Calculated properties

| Crystal | Space group | Case | Method | Result | experimental value |
|---|---|---|---|---|---|
| cubic Y$_3$Pd$_{20}$Si$_6$ | Fm$\bar{3}$m, No. 225 | - | r2SCAN | shear elastic modulus 49 GPa; elastic modulus 133 GPa | - |
| GaAl3N4 | I-42m | - | r2SCAN | shear elastic modulus 127 GPa; elastic modulus 316 GPa | - |
| orthorhombic CuBS$_2$ | Cmc2$_1$, No. 36 | - | r2SCAN+rVV10 | E$_f$ -0.36 eV atom⁻¹ | - |
| orthorhombic Ba$_2$NiPtO$_6$ | Pmn2$_1$, No. 31 | - | r2SCAN+U | shear elastic modulus 37 GPa; elastic modulus 96 GPa | - |
| AlNbCl8 | Cmcm | - | r2SCAN+rVV10 | calculated energy gap 2.37 eV | - |
| monoclinic CsCo$_{24}$Ge$_{26}$ | Pm, No. 6 | - | r2SCAN | compression modulus 53 GPa | - |
| rhombohedral Rb$_2$BaMo$_2$O$_8$ | R$\bar{3}$m, No. 166 | - | r2SCAN+rVV10 | compression modulus 42 GPa | - |
| orthorhombic Mg$_2$HfTi$_2$CN$_4$ | Immm, No. 71 | - | r2SCAN | net spin moment 0.00 μB/atom | - |
| orthorhombic Sn$_5$GeO$_{12}$ | Pmmm, No. 47 | - | r2SCAN+rVV10 | net spin moment 0.00 μB/atom | - |
| L12 ScGa$_3$ | Pm$\bar{3}$m, No. 221 | - | r2SCAN | theoretical density 6.25 g/cc; decomposition energy (negative if stable) -45 meV/atom; cohesion energy 3.65 eV atom⁻¹; N(E$_F$) 0.43 per eV per atom | - |
| tetragonal ScO(OH) | I4/m, No. 87 | - | r2SCAN+rVV10 | compression modulus 86 GPa | ScO(OH) (Pnma): bulk modulus = 101 GPa (powder, in situ X-ray diffraction to 4.12 GPa) |
| orthorhombic Zr$_3$Si$_2$As$_4$ | Pmmn, No. 59 | - | r2SCAN | compression modulus 123 GPa | - |
| monoclinic Bi$_{12}$Se$_{19}$ | C2/m, No. 12 | - | r2SCAN+rVV10 | compression modulus 34 GPa | - |
| tetragonal CeCmO$_4$ | I4$_1$/amd, No. 141 | - | r2SCAN | calculated energy gap 0.37 eV | - |
| orthorhombic Sr$_3$Cu$_2$Ge$_3$ | Cmcm, No. 63 | (010) surface plane | r2SCAN | workfunction 3.08 eV | - |
| half-Heusler TiIrSb | - | - | r2SCAN | cell volume per atom 19.3 Å³ per atom | - |